Simulation summary

Crystal & Space group & System & Theory & Result & measured \\
\hline
SrMo$_{2}$O$_{4}$ & #62 & temperature: 300 & Boltzmann equation in PET-OMat, on a structure that the potential relaxed and DFT didn't & orientationally averaged κ$_{ph}$ at T = 300 K from the BTE with MLIP force constants 10.60 W m-1 K-1; largest principal value of the lattice thermal conductivity tensor at 300 K (machine learning interatomic potential, phonon BTE) 18.88 W m-1 K-1; phonon thermal conductivity κ$_{ph}$ in the direction where it is lowest, from the Boltzmann equation with an ML potential at 300 K 6.20 W m-1 K-1; ratio of κ$_{L}$ along the most conductive direction to that along the least conductive at 300 K (Boltzmann transport, ML interatomic potential) 3.05; mean phonon thermal conductivity κ$_{ph}$ at 300 K for isotopically pure material (Boltzmann transport, machine-learned force field) 10.95 W m-1 K-1; average phonon broadening relative to mode frequency at 300 K from the BTE with a machine-learning force field 1.07 % & - \\
Pt2SnS3 & Pnma & temperature: 300 & Boltzmann equation in PET-MAD, on a structure that the potential relaxed and DFT didn't & orientationally averaged κ$_{ph}$ at T = 300 K from the BTE with MLIP force constants 9.62 W m-1 K-1; largest principal value of the lattice thermal conductivity tensor at 300 K (machine learning interatomic potential, phonon BTE) 16.26 W m-1 K-1; phonon thermal conductivity κ$_{ph}$ in the direction where it is lowest, from the Boltzmann equation with an ML potential at 300 K 5.88 W m-1 K-1; ratio of κ$_{L}$ along the most conductive direction to that along the least conductive at 300 K (Boltzmann transport, ML interatomic potential) 2.77; mean phonon thermal conductivity κ$_{ph}$ at 300 K for isotopically pure material (Boltzmann transport, machine-learned force field) 9.81 W m-1 K-1; average phonon broadening relative to mode frequency at 300 K from the BTE with a machine-learning force field 0.54 % & - \\
La$_{2}$Hf$_{2}$O$_{7}$ & #227 & temperature: 300 & Boltzmann equation in PET-MAD, on a structure that the potential relaxed and DFT didn't & orientationally averaged κ$_{ph}$ at T = 300 K from the BTE with MLIP force constants 2.61 W m-1 K-1; largest principal value of the lattice thermal conductivity tensor at 300 K (machine learning interatomic potential, phonon BTE) 2.61 W m-1 K-1; phonon thermal conductivity κ$_{ph}$ in the direction where it is lowest, from the Boltzmann equation with an ML potential at 300 K 2.61 W m-1 K-1; ratio of κ$_{L}$ along the most conductive direction to that along the least conductive at 300 K (Boltzmann transport, ML interatomic potential) 1.00; mean phonon thermal conductivity κ$_{ph}$ at 300 K for isotopically pure material (Boltzmann transport, machine-learned force field) 2.61 W m-1 K-1; average phonon broadening relative to mode frequency at 300 K from the BTE with a machine-learning force field 4.46 % & - \\
MgTe & F-43m & temperature: 300 & Boltzmann equation in PET-MAD, on a structure that the potential relaxed and DFT didn't & orientationally averaged κ$_{ph}$ at T = 300 K from the BTE with MLIP force constants 17.02 W m-1 K-1; largest principal value of the lattice thermal conductivity tensor at 300 K (machine learning interatomic potential, phonon BTE) 17.02 W m-1 K-1; phonon thermal conductivity κ$_{ph}$ in the direction where it is lowest, from the Boltzmann equation with an ML potential at 300 K 17.02 W m-1 K-1; ratio of κ$_{L}$ along the most conductive direction to that along the least conductive at 300 K (Boltzmann transport, ML interatomic potential) 1.00; mean phonon thermal conductivity κ$_{ph}$ at 300 K for isotopically pure material (Boltzmann transport, machine-learned force field) 17.86 W m-1 K-1; average phonon broadening relative to mode frequency at 300 K from the BTE with a machine-learning force field 0.87 % & - \\
Al$_{2}$SnSe & #122 & temperature: 300 & Boltzmann equation in PET-MAD, on a structure that the potential relaxed and DFT didn't & orientationally averaged κ$_{ph}$ at T = 300 K from the BTE with MLIP force constants 8.69 W m-1 K-1; largest principal value of the lattice thermal conductivity tensor at 300 K (machine learning interatomic potential, phonon BTE) 9.13 W m-1 K-1; phonon thermal conductivity κ$_{ph}$ in the direction where it is lowest, from the Boltzmann equation with an ML potential at 300 K 7.81 W m-1 K-1; ratio of κ$_{L}$ along the most conductive direction to that along the least conductive at 300 K (Boltzmann transport, ML interatomic potential) 1.17; mean phonon thermal conductivity κ$_{ph}$ at 300 K for isotopically pure material (Boltzmann transport, machine-learned force field) 8.96 W m-1 K-1; average phonon broadening relative to mode frequency at 300 K from the BTE with a machine-learning force field 1.00 % & - \\
BaSeS & #46 & temperature: 300 & Boltzmann equation in PET-MAD, on a structure that the potential relaxed and DFT didn't & orientationally averaged κ$_{ph}$ at T = 300 K from the BTE with MLIP force constants 2.40 W m-1 K-1; largest principal value of the lattice thermal conductivity tensor at 300 K (machine learning interatomic potential, phonon BTE) 2.51 W m-1 K-1; phonon thermal conductivity κ$_{ph}$ in the direction where it is lowest, from the Boltzmann equation with an ML potential at 300 K 2.29 W m-1 K-1; ratio of κ$_{L}$ along the most conductive direction to that along the least conductive at 300 K (Boltzmann transport, ML interatomic potential) 1.10; mean phonon thermal conductivity κ$_{ph}$ at 300 K for isotopically pure material (Boltzmann transport, machine-learned force field) 2.42 W m-1 K-1; average phonon broadening relative to mode frequency at 300 K from the BTE with a machine-learning force field 3.09 % & - \\
SnSe$_{2}$ & #227 & temperature: 300 & Boltzmann equation in PET-MAD, on a structure that the potential relaxed and DFT didn't & orientationally averaged κ$_{ph}$ at T = 300 K from the BTE with MLIP force constants 3.59 W m-1 K-1; largest principal value of the lattice thermal conductivity tensor at 300 K (machine learning interatomic potential, phonon BTE) 3.59 W m-1 K-1; phonon thermal conductivity κ$_{ph}$ in the direction where it is lowest, from the Boltzmann equation with an ML potential at 300 K 3.59 W m-1 K-1; ratio of κ$_{L}$ along the most conductive direction to that along the least conductive at 300 K (Boltzmann transport, ML interatomic potential) 1.00; mean phonon thermal conductivity κ$_{ph}$ at 300 K for isotopically pure material (Boltzmann transport, machine-learned force field) 3.69 W m-1 K-1; average phonon broadening relative to mode frequency at 300 K from the BTE with a machine-learning force field 1.70 % & SnSe2 (P-3m1): thermal conductivity 0.9 W/(m K) (single crystal, along c, 300 K, laser flash) \\
K$_{2}$Al$_{4}$GeSiAs$_{2}$ & #156 & temperature: 300 & Boltzmann equation in PET-MAD, on a structure that the potential relaxed and DFT didn't & orientationally averaged κ$_{ph}$ at T = 300 K from the BTE with MLIP force constants 5.32 W m-1 K-1; largest principal value of the lattice thermal conductivity tensor at 300 K (machine learning interatomic potential, phonon BTE) 7.12 W m-1 K-1; phonon thermal conductivity κ$_{ph}$ in the direction where it is lowest, from the Boltzmann equation with an ML potential at 300 K 1.73 W m-1 K-1; ratio of κ$_{L}$ along the most conductive direction to that along the least conductive at 300 K (Boltzmann transport, ML interatomic potential) 4.12; mean phonon thermal conductivity κ$_{ph}$ at 300 K for isotopically pure material (Boltzmann transport, machine-learned force field) 5.39 W m-1 K-1; average phonon broadening relative to mode frequency at 300 K from the BTE with a machine-learning force field 1.36 % & - \\
GeO2 & C2/m & temperature: 300 & Boltzmann equation in PET-MAD, on a structure that the potential relaxed and DFT didn't & orientationally averaged κ$_{ph}$ at T = 300 K from the BTE with MLIP force constants 31.26 W m-1 K-1; largest principal value of the lattice thermal conductivity tensor at 300 K (machine learning interatomic potential, phonon BTE) 45.90 W m-1 K-1; phonon thermal conductivity κ$_{ph}$ in the direction where it is lowest, from the Boltzmann equation with an ML potential at 300 K 23.24 W m-1 K-1; ratio of κ$_{L}$ along the most conductive direction to that along the least conductive at 300 K (Boltzmann transport, ML interatomic potential) 1.97; mean phonon thermal conductivity κ$_{ph}$ at 300 K for isotopically pure material (Boltzmann transport, machine-learned force field) 32.54 W m-1 K-1; average phonon broadening relative to mode frequency at 300 K from the BTE with a machine-learning force field 0.92 % & GeO2 (P42/mnm): thermal conductivity 52.9 W/(m K) (film, 1100 nm, along c, 300 K, time-domain thermoreflectance) \\
KGa5Te8 & P2 & temperature: 300 & Boltzmann equation in PET-MAD, on a structure that the potential relaxed and DFT didn't & orientationally averaged κ$_{ph}$ at T = 300 K from the BTE with MLIP force constants 1.37 W m-1 K-1; largest principal value of the lattice thermal conductivity tensor at 300 K (machine learning interatomic potential, phonon BTE) 1.90 W m-1 K-1; phonon thermal conductivity κ$_{ph}$ in the direction where it is lowest, from the Boltzmann equation with an ML potential at 300 K 0.34 W m-1 K-1; ratio of κ$_{L}$ along the most conductive direction to that along the least conductive at 300 K (Boltzmann transport, ML interatomic potential) 5.59; mean phonon thermal conductivity κ$_{ph}$ at 300 K for isotopically pure material (Boltzmann transport, machine-learned force field) 1.39 W m-1 K-1; average phonon broadening relative to mode frequency at 300 K from the BTE with a machine-learning force field 1.70 % & - \\
NiAl$_{2}$O$_{4}$ & #74 & temperature: 300 & Boltzmann equation in PET-OMat, on a structure that the potential relaxed and DFT didn't & orientationally averaged κ$_{ph}$ at T = 300 K from the BTE with MLIP force constants 32.41 W m-1 K-1; largest principal value of the lattice thermal conductivity tensor at 300 K (machine learning interatomic potential, phonon BTE) 32.97 W m-1 K-1; phonon thermal conductivity κ$_{ph}$ in the direction where it is lowest, from the Boltzmann equation with an ML potential at 300 K 31.66 W m-1 K-1; ratio of κ$_{L}$ along the most conductive direction to that along the least conductive at 300 K (Boltzmann transport, ML interatomic potential) 1.04; mean phonon thermal conductivity κ$_{ph}$ at 300 K for isotopically pure material (Boltzmann transport, machine-learned force field) 33.19 W m-1 K-1; average phonon broadening relative to mode frequency at 300 K from the BTE with a machine-learning force field 0.72 % & - \\
SnAs$_{3}$ & #10 & temperature: 300 & Boltzmann equation in PET-MAD, on a structure that the potential relaxed and DFT didn't & orientationally averaged κ$_{ph}$ at T = 300 K from the BTE with MLIP force constants 11.26 W m-1 K-1; largest principal value of the lattice thermal conductivity tensor at 300 K (machine learning interatomic potential, phonon BTE) 24.52 W m-1 K-1; phonon thermal conductivity κ$_{ph}$ in the direction where it is lowest, from the Boltzmann equation with an ML potential at 300 K 2.15 W m-1 K-1; ratio of κ$_{L}$ along the most conductive direction to that along the least conductive at 300 K (Boltzmann transport, ML interatomic potential) 11.38; mean phonon thermal conductivity κ$_{ph}$ at 300 K for isotopically pure material (Boltzmann transport, machine-learned force field) 11.51 W m-1 K-1; average phonon broadening relative to mode frequency at 300 K from the BTE with a machine-learning force field 0.56 % & - \\
LiHf$_{4}$TiCo$_{5}$Sb$_{4}$Te$_{2}$ & #156 & temperature: 300 & Boltzmann equation in PET-MAD, on a structure that the potential relaxed and DFT didn't & orientationally averaged κ$_{ph}$ at T = 300 K from the BTE with MLIP force constants 3.38 W m-1 K-1; largest principal value of the lattice thermal conductivity tensor at 300 K (machine learning interatomic potential, phonon BTE) 4.76 W m-1 K-1; phonon thermal conductivity κ$_{ph}$ in the direction where it is lowest, from the Boltzmann equation with an ML potential at 300 K 0.63 W m-1 K-1; ratio of κ$_{L}$ along the most conductive direction to that along the least conductive at 300 K (Boltzmann transport, ML interatomic potential) 7.52; mean phonon thermal conductivity κ$_{ph}$ at 300 K for isotopically pure material (Boltzmann transport, machine-learned force field) 3.42 W m-1 K-1; average phonon broadening relative to mode frequency at 300 K from the BTE with a machine-learning force field 1.75 % & - \\
SrPo & P63/mmc & temperature: 300 & Boltzmann equation in PET-MAD, on a structure that the potential relaxed and DFT didn't & orientationally averaged κ$_{ph}$ at T = 300 K from the BTE with MLIP force constants 2.69 W m-1 K-1; largest principal value of the lattice thermal conductivity tensor at 300 K (machine learning interatomic potential, phonon BTE) 2.88 W m-1 K-1; phonon thermal conductivity κ$_{ph}$ in the direction where it is lowest, from the Boltzmann equation with an ML potential at 300 K 2.60 W m-1 K-1; ratio of κ$_{L}$ along the most conductive direction to that along the least conductive at 300 K (Boltzmann transport, ML interatomic potential) 1.11; mean phonon thermal conductivity κ$_{ph}$ at 300 K for isotopically pure material (Boltzmann transport, machine-learned force field) 2.70 W m-1 K-1; average phonon broadening relative to mode frequency at 300 K from the BTE with a machine-learning force field 1.65 % & - \\
ZrO$_{2}$ & #137 & temperature: 300, grain: 20 & Boltzmann equation in PET-MAD, on a structure that the potential relaxed and DFT didn't & orientationally averaged κ$_{ph}$ at T = 300 K from the BTE with MLIP force constants 4.56 W m-1 K-1; largest principal value of the lattice thermal conductivity tensor at 300 K (machine learning interatomic potential, phonon BTE) 4.94 W m-1 K-1; phonon thermal conductivity κ$_{ph}$ in the direction where it is lowest, from the Boltzmann equation with an ML potential at 300 K 3.80 W m-1 K-1; ratio of κ$_{L}$ along the most conductive direction to that along the least conductive at 300 K (Boltzmann transport, ML interatomic potential) 1.30; mean phonon thermal conductivity κ$_{ph}$ at 300 K for isotopically pure material (Boltzmann transport, machine-learned force field) 4.57 W m-1 K-1; average phonon broadening relative to mode frequency at 300 K from the BTE with a machine-learning force field 6.52 % & thermal conductivity 3 W/(m K) (tetragonal, ceramic, yttria-stabilised (Y-TZP)) \\
CeSn$_{7}$O$_{16}$ & #113 & temperature: 300 & Boltzmann equation in PET-OMat, on a structure that the potential relaxed and DFT didn't & orientationally averaged κ$_{ph}$ at T = 300 K from the BTE with MLIP force constants 8.31 W m-1 K-1; largest principal value of the lattice thermal conductivity tensor at 300 K (machine learning interatomic potential, phonon BTE) 8.55 W m-1 K-1; phonon thermal conductivity κ$_{ph}$ in the direction where it is lowest, from the Boltzmann equation with an ML potential at 300 K 7.82 W m-1 K-1; ratio of κ$_{L}$ along the most conductive direction to that along the least conductive at 300 K (Boltzmann transport, ML interatomic potential) 1.09; mean phonon thermal conductivity κ$_{ph}$ at 300 K for isotopically pure material (Boltzmann transport, machine-learned force field) 8.49 W m-1 K-1; average phonon broadening relative to mode frequency at 300 K from the BTE with a machine-learning force field 1.35 % & - \\
ZnGeAs$_{2}$ & #122 & temperature: 300 & Boltzmann equation in PET-MAD, on a structure that the potential relaxed and DFT didn't & orientationally averaged κ$_{ph}$ at T = 300 K from the BTE with MLIP force constants 21.45 W m-1 K-1; largest principal value of the lattice thermal conductivity tensor at 300 K (machine learning interatomic potential, phonon BTE) 21.47 W m-1 K-1; phonon thermal conductivity κ$_{ph}$ in the direction where it is lowest, from the Boltzmann equation with an ML potential at 300 K 21.44 W m-1 K-1; ratio of κ$_{L}$ along the most conductive direction to that along the least conductive at 300 K (Boltzmann transport, ML interatomic potential) 1.00; mean phonon thermal conductivity κ$_{ph}$ at 300 K for isotopically pure material (Boltzmann transport, machine-learned force field) 22.28 W m-1 K-1; average phonon broadening relative to mode frequency at 300 K from the BTE with a machine-learning force field 0.61 % & thermal conductivity 11 W/(m K) (300 K) \\
BaFe$_{3}$NiAs$_{12}$ & #148 & temperature: 300, grain: 50 & Boltzmann equation in PET-MAD, on a structure that the potential relaxed and DFT didn't & orientationally averaged κ$_{ph}$ at T = 300 K from the BTE with MLIP force constants 10.84 W m-1 K-1; largest principal value of the lattice thermal conductivity tensor at 300 K (machine learning interatomic potential, phonon BTE) 11.31 W m-1 K-1; phonon thermal conductivity κ$_{ph}$ in the direction where it is lowest, from the Boltzmann equation with an ML potential at 300 K 10.61 W m-1 K-1; ratio of κ$_{L}$ along the most conductive direction to that along the least conductive at 300 K (Boltzmann transport, ML interatomic potential) 1.07; mean phonon thermal conductivity κ$_{ph}$ at 300 K for isotopically pure material (Boltzmann transport, machine-learned force field) 10.89 W m-1 K-1; average phonon broadening relative to mode frequency at 300 K from the BTE with a machine-learning force field 0.43 % & - \\
ZnBe4S5 & I-4 & temperature: 300 & Boltzmann equation in PET-MAD, on a structure that the potential relaxed and DFT didn't & orientationally averaged κ$_{ph}$ at T = 300 K from the BTE with MLIP force constants 29.43 W m-1 K-1; largest principal value of the lattice thermal conductivity tensor at 300 K (machine learning interatomic potential, phonon BTE) 30.03 W m-1 K-1; phonon thermal conductivity κ$_{ph}$ in the direction where it is lowest, from the Boltzmann equation with an ML potential at 300 K 28.24 W m-1 K-1; ratio of κ$_{L}$ along the most conductive direction to that along the least conductive at 300 K (Boltzmann transport, ML interatomic potential) 1.06; mean phonon thermal conductivity κ$_{ph}$ at 300 K for isotopically pure material (Boltzmann transport, machine-learned force field) 30.76 W m-1 K-1; average phonon broadening relative to mode frequency at 300 K from the BTE with a machine-learning force field 0.47 % & - \\
CuScSe2 & P3m1 & temperature: 300 & Boltzmann equation in PET-MAD, on a structure that the potential relaxed and DFT didn't & orientationally averaged κ$_{ph}$ at T = 300 K from the BTE with MLIP force constants 3.89 W m-1 K-1; largest principal value of the lattice thermal conductivity tensor at 300 K (machine learning interatomic potential, phonon BTE) 4.34 W m-1 K-1; phonon thermal conductivity κ$_{ph}$ in the direction where it is lowest, from the Boltzmann equation with an ML potential at 300 K 2.98 W m-1 K-1; ratio of κ$_{L}$ along the most conductive direction to that along the least conductive at 300 K (Boltzmann transport, ML interatomic potential) 1.45; mean phonon thermal conductivity κ$_{ph}$ at 300 K for isotopically pure material (Boltzmann transport, machine-learned force field) 3.91 W m-1 K-1; average phonon broadening relative to mode frequency at 300 K from the BTE with a machine-learning force field 3.00 % & - \\
ordered Mg$_{0.75}$Zn$_{0.25}$Se & #215 & temperature: 300 & Boltzmann equation in PET-MAD, on a structure that the potential relaxed and DFT didn't & orientationally averaged κ$_{ph}$ at T = 300 K from the BTE with MLIP force constants 16.72 W m-1 K-1; largest principal value of the lattice thermal conductivity tensor at 300 K (machine learning interatomic potential, phonon BTE) 16.72 W m-1 K-1; phonon thermal conductivity κ$_{ph}$ in the direction where it is lowest, from the Boltzmann equation with an ML potential at 300 K 16.72 W m-1 K-1; ratio of κ$_{L}$ along the most conductive direction to that along the least conductive at 300 K (Boltzmann transport, ML interatomic potential) 1.00; mean phonon thermal conductivity κ$_{ph}$ at 300 K for isotopically pure material (Boltzmann transport, machine-learned force field) 18.00 W m-1 K-1; average phonon broadening relative to mode frequency at 300 K from the BTE with a machine-learning force field 0.70 % & - \\
CdSnP2 & P-4m2 & temperature: 300, grain: 20 & Boltzmann equation in PET-MAD, on a structure that the potential relaxed and DFT didn't & orientationally averaged κ$_{ph}$ at T = 300 K from the BTE with MLIP force constants 20.59 W m-1 K-1; largest principal value of the lattice thermal conductivity tensor at 300 K (machine learning interatomic potential, phonon BTE) 21.04 W m-1 K-1; phonon thermal conductivity κ$_{ph}$ in the direction where it is lowest, from the Boltzmann equation with an ML potential at 300 K 19.71 W m-1 K-1; ratio of κ$_{L}$ along the most conductive direction to that along the least conductive at 300 K (Boltzmann transport, ML interatomic potential) 1.07; mean phonon thermal conductivity κ$_{ph}$ at 300 K for isotopically pure material (Boltzmann transport, machine-learned force field) 21.99 W m-1 K-1; average phonon broadening relative to mode frequency at 300 K from the BTE with a machine-learning force field 0.45 % & CdSnP2 (chalcopyrite, I-42d): thermal conductivity 14 W/(m K) (300 K) \\
CaCdSnP$_{2}$ & #166 & temperature: 300 & Boltzmann equation in PET-MAD, on a structure that the potential relaxed and DFT didn't & orientationally averaged κ$_{ph}$ at T = 300 K from the BTE with MLIP force constants 2.79 W m-1 K-1; mean phonon thermal conductivity κ$_{ph}$ at 300 K for isotopically pure material (Boltzmann transport, machine-learned force field) 2.89 W m-1 K-1; average phonon broadening relative to mode frequency at 300 K from the BTE with a machine-learning force field 1.92 %; relative coherence contribution to the lattice thermal conductivity at 300 K (BTE, machine-learned potential) 5.36 %; relative weight of the four-phonon channel in the scattering of phonons that carry heat, from MLIP-based Boltzmann transport at 300 K 11.4 %; MLIP-BTE mean free path Λ$_{50}$ at 50% thermal conductivity accumulation at 300 K 17.4 nm & - \\
α-Ga$_{4}$GeO$_{8}$ & #12 & temperature: 300 & Boltzmann equation in PET-MAD, on a structure that the potential relaxed and DFT didn't & orientationally averaged κ$_{ph}$ at T = 300 K from the BTE with MLIP force constants 14.98 W m-1 K-1; largest principal value of the lattice thermal conductivity tensor at 300 K (machine learning interatomic potential, phonon BTE) 22.33 W m-1 K-1; phonon thermal conductivity κ$_{ph}$ in the direction where it is lowest, from the Boltzmann equation with an ML potential at 300 K 8.89 W m-1 K-1; ratio of κ$_{L}$ along the most conductive direction to that along the least conductive at 300 K (Boltzmann transport, ML interatomic potential) 2.51; mean phonon thermal conductivity κ$_{ph}$ at 300 K for isotopically pure material (Boltzmann transport, machine-learned force field) 15.16 W m-1 K-1; average phonon broadening relative to mode frequency at 300 K from the BTE with a machine-learning force field 1.43 % & - \\